When FeNaO2 (β, Pna21) is measured, the ordered moment is 4.2 μB (for Fe, 290 K). At the DFT-HSE06 level, FeNaO$_2$ (#12) shows a maximum local spin moment of 4.200 μB.
According to DFT-r2SCAN, Lu$_3$O$_{16}$V$_4$Y (#21) has a maximum local spin moment of 0.000 μB.
According to PBE+rVV10L, an ultrathin sheet of ordered TiCl$_{1.5}$Br$_{1.5}$ (+0.5% biaxial strain in its plane) has a maximum local spin moment of 0.829 μB.
At the PBE+U level, AlCrO3 (R3c) shows a maximum local spin moment of 3.023 μB.
According to DFT-PBE, C$_4$FeLu$_2$ (#72) has a maximum local spin moment of 0.000 μB.
At the PBE+U level, Li2Ni2MnO6 (C2) shows a maximum local spin moment of 3.150 μB.
According to DFT-r2SCAN, hexagonal Gd$_2$O$_3$ (#164) has a maximum local spin moment of 6.751 μB.
At the DFT-r2SCAN level, TiVO4 (P21/c) shows a maximum local spin moment of 0.985 μB.
At the DFT-PBEsol level, Li2MnO2F (Cc) (-2% biaxial strain in the (001) plane) shows a maximum local spin moment of 3.595 μB, a strain energy per atom of 5.625 meV per atom and an average of the two in-plane principal stresses (tension taken as positive) of -4.734 GPa.
At the RPBE level, Mn$_3$O$_6$Se (#146) shows a maximum local spin moment of 3.824 μB.
At the DFT-PBE level, Al$_5$Cu$_5$Ni$_2$Zr (#44) shows a maximum local spin moment of 0.000 μB.
At the DFT-PBEsol level, Mg$_4$MnN$_4$ (#215) (remark: doubtful) shows a maximum local spin moment of 2.918 μB.
At the PBE+U level, AgMn$_3$O$_4$ (#167) shows a maximum local spin moment of 4.410 μB.
According to PW91, a sheet of VSSe has a maximum local spin moment of 0.894 μB.
According to PBE+U, FMnO$_3$V (#63) has a maximum local spin moment of 3.860 μB.
At the rev-vdW-DF2 level, CrMnP$_2$S$_6$ (#5) (+1.5% biaxial strain in the (001) plane) shows a maximum local spin moment of 3.965 μB, a strain energy per atom of 3.748 meV per atom and an average of the two in-plane principal stresses (tension taken as positive) of 2.203 GPa.
According to PBEsol+U, Cr$_2$O$_2$Se$_2$Zn (#8) (spins ferromagnetic) has a maximum local spin moment of 3.123 μB.
According to DFT-PBE, Mg3NiBi (P42/mnm) has a maximum local spin moment of 0.000 μB.
At the DFT-r2SCAN level, Ag$_2$NiO$_{10}$V$_3$ (#6) shows a maximum local spin moment of 1.670 μB.
Experimentally, Cr2F5 (C2/c) has an ordered moment of 3.59 μB (for Cr, 2 K, neutron powder diffraction). According to DFT (LDA), Cr$_2$F$_5$ (#15) has a maximum local spin moment of 3.872 μB.
According to PBE+U, Cd2FeAsO6 (Cmc21) has a maximum local spin moment of 4.190 μB.
At the DFT-r2SCAN level, Al$_2$Bi$_2$Cr$_2$O$_9$ (#55) shows a maximum local spin moment of 2.830 μB.
At the PBE+U level, Cs$_2$O$_6$Rb$_6$V (#185) shows a maximum local spin moment of 0.000 μB.
According to DFT-PBE, Cr$_4$PtSi (#49) has a maximum local spin moment of 1.190 μB.
According to DFT-r2SCAN, NiSnOF5 (C2/m) has a maximum local spin moment of 1.900 μB.
At the PBE+U level, Sr2MnGaF9 (P21) shows a maximum local spin moment of 4.660 μB.
At the PBE+U level, O$_8$RhSr$_4$V (#123) shows a maximum local spin moment of 0.900 μB.
In experiments on LiMnO4P (Pnma), the ordered moment is 4.29 μB (olivine, for Mn). According to DFT-PBE, lithiophilite (LiMnO$_4$P) (remark: not the ground state) has a maximum local spin moment of 4.556 μB.
When AuTi (orthorhombic Pmma) is measured, the ordered moment is 0.15 μB (for Ti, neutron diffraction). According to DFT-PBEsol, B2 AuTi has a maximum local spin moment of 0.475 μB, a G$_H$ of 23.34 GPa and a polycrystalline Young's modulus (Hill) of 66.57 GPa.
According to DFT-HSE06, an ultrathin sheet of PSbSe$_6$V$_2$ has a maximum local spin moment of 2.182 μB.
According to DFT-PBE, Cr$_2$Ru$_3$Si (#194) has a maximum local spin moment of 1.980 μB.
According to DFT-r2SCAN, AgO$_4$Rb$_2$V (#36) has a maximum local spin moment of 0.000 μB.